First-principles data

SrCaSb2O4Cl2 (Amm2); HISS+SOC; effective mass of electrons 0.71 m0
Li4CuPBrCl (Imm2); HSE06 hybrid DFT; calculated density 2.315 g/cm³; ⟨d_NN⟩ 2.383 Å; lattice constant a 4.177 Å; cell parameter along the b axis 6.179 Å; c-axis length 13.21 Å; mean distance between the phosphorus site and the 6 closest atoms 2.310 Å
CaAs2O6 (P-31m); DFT-LDA; cell volume per atom 11.1 Å3/atom
platinum telluride (PtTe2) (Pa-3); DFT-LDA; cell volume per atom 23.2 Å3/atom [experimental value: PtTe2 (P-3m1): volume = 24.43 Å³/atom (diffraction)]
diamond-cubic Ge (Fd-3m); MS-PBEl (remark: doubtful: the gap is so narrow that the bands may be crossed or inverted); calculated VBM–CBM gap 0.14 eV
sodium silver gallium telluride (NaAgGa2Te4) (I-4); optB88-vdW; cell volume per atom 33.0 Å3/atom
ordered Ti0.25Hf0.25Zr0.5 (P4/mmm); PET-OMat-S (machine-learned potential); bulk modulus B 82 GPa
sodium lithium arsenide (Na2LiAs) (P63/mmc); HSE06 hybrid DFT; calculated VBM–CBM gap 1.12 eV
CsRb2Br3 (P-3m1), on the lattice of CsRb2Cl3; PET-MAD-S 1.6 (machine-learned potential) (remark: without LO-TO splitting); highest optical phonon frequency at Γ 124 cm^-1
PbCs2Cl2Br2 (I4/mmm); mBEEF; harmonic average of the effective mass of holes over crystal directions 0.439 m0
ordered PbGe0.75Sn0.25 (R3m); HSE06 hybrid DFT; calculated VBM–CBM gap 0.00 eV
strontium platinum arsenide (SrPtAs) (P-6m2); DFT (PBEsol); formation energy -1.01 eV atom⁻¹
ordered ZnS0.25Te0.75 (P3m1); GLLB-SC; harmonic average of the effective mass of holes over crystal directions 0.267 m0
ScPd5S (P4/mmm); vdW-DF3-opt2; cell volume per atom 15.7 Å3/atom
AlBN2 (P-4m2), at 5 GPa; DFT (PBEsol); cell volume per atom 7.9 Å3/atom
Cs2PoBrCl5 (I4mm), (100) biaxial strain, ε = +3%; DFT (PBEsol); cell volume per atom 34.7 Å3/atom
intermetallic Ta3Ru (Pm-3n); rMS-RPBEl; formation energy -0.28 eV atom⁻¹
rock-salt InSe (Fm-3m), (001) biaxial strain, ε = +1.5%; optB88-vdW; lowest q = 0 optical phonon frequency ν_opt (minus sign if imaginary) 73.85 cm^-1
spinel Ga2ZnO4 (Fd-3m); DD-r2SCANH; calculated VBM–CBM gap 5.38 eV
ZnCdMgTe2Se (C2); OFR2; formation energy -0.70 eV atom⁻¹
intermetallic AgCu (I41/amd); DFT (PBEsol); cell volume per atom 14.1 Å3/atom
ScK2SbTe4 (P2/m); r2SCAN meta-GGA; cell volume per atom 34.3 Å3/atom
CsRbP2F8 (C2); HSE06+BSE; binding energy E_b of the lowest-energy direct exciton 2.141 eV; lowest dipole-allowed exciton energy 3.916 eV; refractive index n at 589 nm with electron-hole interaction 1.574
ScSbO4 (Cmmm), uniaxial [010] strain of +1.6%; PET-OMat-S+D3(BJ) (machine-learned potential); energy difference ΔE with respect to the unstrained lattice 2.526 meV/atom; longitudinal stress in uniaxial tension (+) or compression (−) 4.065 GPa
Rb2GeCl5Br (I4mm); DFT (PBEsol); relative permittivity ε_r (electronic contribution, averaged over directions) 3.146; directionally averaged long-wavelength refractive index 1.774
ZnPSe (Pmn21); MACE-MPA-0 (machine-learned potential); arithmetic mean of the Voigt and Reuss shear moduli 18.63 GPa; E_VRH 49.53 GPa; VRH Poisson's ratio 0.330; speed of sound (longitudinal, polycrystalline) 3.931 km/s; S-wave velocity of the polycrystalline material 1.982 km/s; θ_D^el 241.9 K
ordered Ga0.5Al0.5N (P4/nmm), (001) biaxial strain, ε = +0.8%; DFT (PBEsol); energy difference ΔE with respect to the unstrained lattice 1.278 meV/atom; avg. in-plane stress (+ = tension) 3.253 GPa
lead mercury tin selenide (Pb2HgSn3Se6) (C2/m), uniaxial [010] strain of -1%; r2SCAN meta-GGA; cell volume per atom 28.0 Å3/atom
CaMgTl2Br6 (R-3); MACE-MPA-0 (machine-learned potential); bulk modulus B 21 GPa
silver gallium thallium oxide (Ag2GaTlO4) (P-3m1); DFT (PBEsol); formation energy -0.84 eV atom⁻¹
strontium palladium platinum arsenide (Sr4Pd3PtAs4) (C2); r2SCAN meta-GGA; density of states within about 0.4 eV of the Fermi energy 0.413 states/eV per atom; maximum zone-centre phonon frequency ω_max of the modelled cell 214.9 cm^-1; mixing enthalpy with respect to I41md SrPtAs and I41md SrPdAs -1.836 meV/atom
actinium lutetium sulfide (AcLuS3) (Cmcm), in the unit cell of AcLuSe3; HSE06 hybrid DFT (remark: without LO-TO splitting); highest optical phonon frequency at Γ 286 cm^-1